Computed values

Bi2InS4Cl (C2/m) was studied in HSE06 hybrid DFT, where its computed energy gap equals 2.3 eV. Within HSE06 hybrid DFT, BiBr2Cl (Pnma) is found to have a computed smallest direct band-gap energy Eg,dir of 3.75 eV. Within Boltzmann equation in PET-MAD, on a structure that the potential relaxed and DFT didn't, ordered Ba0.5Ca0.5As (P-6m2) (temperature: 300) is found to have a MLIP-BTE fraction of phonon thermal conductivity arising from intermode tunneling at 300 K of 1 %, a MLIP-BTE ratio of four-phonon to total scattering for heat-conducting modes at T = 300 K of 7 % and a thermal-conductivity-weighted median phonon mean free path at 300 K from the BTE with a machine-learning interatomic potential of 27.7 nm. Within r2SCAN with independent particles and HSE06's gap, at long wavelengths, Na2HfF6 (P-31m) (gap: HSE06, wavelength: 589, thickness: 500) is found to have a zero-frequency IPA refractive index n(0) of 1.43 and a Δn(ω→0) in the IPA of 0.003. SrBi2O(BO3)2 (P63) was studied in HSE06 hybrid DFT, where its computed smallest direct band-gap energy Eg,dir equals 4.29 eV. rhombohedral As2Te3 (temperature: 600, doping: 20) was studied in a constant relaxation time in r2SCAN with spin-orbit coupling, where its thermopower at 600 K for electron doping of 10²⁰ cm⁻³ within the constant scattering time approximation equals -176 μV K⁻¹ and its CRTA Seebeck coefficient α at a p-type carrier density of 10²⁰ cm⁻³ and 600 K equals 175 μV K⁻¹. SrMgBiH (P-3m1) was studied in r2SCAN meta-GGA, where its formation enthalpy equals -0.7 eV atom⁻¹. Na3SbS4 (I-43m) was studied in r2SCAN+rVV10, where its mass density equals 2.94 g/cm3, its energy relative to competing phases equals -15 meV/atom and its crystal binding energy relative to isolated atoms equals 3.25 eV atom⁻¹. Cu2GaCrO4 (P-3m1) was studied in r2SCAN+rVV10, where its formation enthalpy equals -1.7 eV atom⁻¹. Within r2SCAN, of the electrons alone, TaO2I (Cmcm) is found to have a real part of the refractive index of 2.483 and a linear birefringence of 0.203. Within r2SCAN meta-GGA, MgPdAs (F-43m) is found to have a formation enthalpy of -0.6 eV atom⁻¹. Within r2SCAN meta-GGA, HfAuAl (F-43m) is found to have a volume of 20 Å^3/atom. NaCa2AgSb2 (Pmn21) was studied in a calculation of effective masses (r2SCAN on HSE06's structure, without spin-orbit coupling), where its lowest hole effective mass in any crystal direction equals 0.15 m_e, its hole effective mass in the heaviest direction equals 0.94 m_e, its VB1–VB2 splitting at the VBM equals 0.09 eV, its minimum energy separation to the next conduction band for states near the CBM equals 0.00 eV, its minimum splitting between the top two valence bands near the VBM equals 0.00 eV and its larger of the average electron and hole effective masses in r2SCAN equals 0.37 m_e. When Cs2AgBiBr6 (Fm-3m) is measured, the smallest direct gap is 2.5 eV (film, optical absorption). tetragonal Cs2AgBiBr6 was studied in HSE06 hybrid DFT, where its computed smallest direct band-gap energy Eg,dir equals 3.24 eV. ordered K0.5Na0.5H (I41/amd) was studied in rev-vdW-DF2, where its volume equals 18 Å^3/atom. CsRbCl2F2 (I4mm) was studied in at 0 K, r2SCAN, where its largest component of the clamped Pockels tensor equals 11.84 pm/V, its largest n³r at constant strain equals 75.2 pm/V and its clamped n³r/ε in the optimal direction (ε parallel to the applied field) equals 5.60 pm/V. Within HSE06 hybrid DFT, Zn2InGaO5 (P63/mmc) is found to have a formation enthalpy of -1.7 eV atom⁻¹. Lu2Te (R-3m) was studied in r2SCAN+rVV10, where its net magnetic moment μ equals 0.1 μB per atom. NaDyTi2O6 (P21/m) was studied in r2SCAN meta-GGA, where its formation enthalpy equals -3.3 eV atom⁻¹. BiIrTe (Pca21) was studied in r2SCAN meta-GGA, where its electron effective mass equals 1.01 m_e. Within r2SCAN meta-GGA, LiCrSe2 (I41/amd) is found to have a maximum magnetic moment on an individual atom of 2.95 μB, a magnetization of 0.47 T, a Fermi-level spin polarization magnitude of 100 % and a FM stabilisation energy against the most favourable competing order of 6 meV per magnetic atom. La2GeI2 (R-3m) was studied in HSE06+D3, where its net magnetic moment μ equals 0.0 μB per atom. In the lab, In2Ge2O7 (C2/m) shows a band gap of 4.43 eV. Within HSE06 hybrid DFT, monoclinic In2Ge2O7 is found to have a computed energy gap of 3.9 eV. Within HSE06 hybrid DFT, Tb2CdO2Cl4 (P-3m1) (remark: 4f levels left out) is found to have a computed energy gap of 5.5 eV. LiMgCl3 (R3) was studied in r2SCAN+rVV10, where its formation enthalpy equals -2.2 eV atom⁻¹. TiTcSi4 (Cmmm) was studied in r2SCAN meta-GGA, where its mass density equals 5.39 g/cm3, its crystal binding energy relative to isolated atoms equals 5.39 eV atom⁻¹ and its total DOS at the Fermi energy equals 0.352 per eV per atom. Cd6PdO8 (Fm-3m) was studied in HSE06 hybrid DFT, where its volume equals 13 Å^3/atom. RbKCu2H4 (Imm2) was studied in r2SCAN meta-GGA, where its net magnetic moment μ equals 0.0 μB per atom. Within r2SCAN meta-GGA, Li3VS4 (P-43m) is found to have an optical permittivity ε_opt of 3.06, a wavenumber of the lowest optical phonon at the Γ point of 86 cm^-1 and a highest Γ-point phonon frequency including LO–TO splitting of 534 cm^-1. Within r2SCAN+rVV10, from the optical spectrum, Li2Mg4Hf9N14 (P-3m1) is found to have a Drude plasma energy ħω_p of 1.29 eV. Ag4PbSI4 (P3m1) was studied in PBE0, where its volume equals 34 Å^3/atom. Within r2SCAN with independent particles and HSE06's gap, at long wavelengths, K2SrZn2O4 (C2/m) is found to have a Δn(ω→0) in the IPA of 0.100 and a zero-frequency IPA refractive index n(0) of 1.76.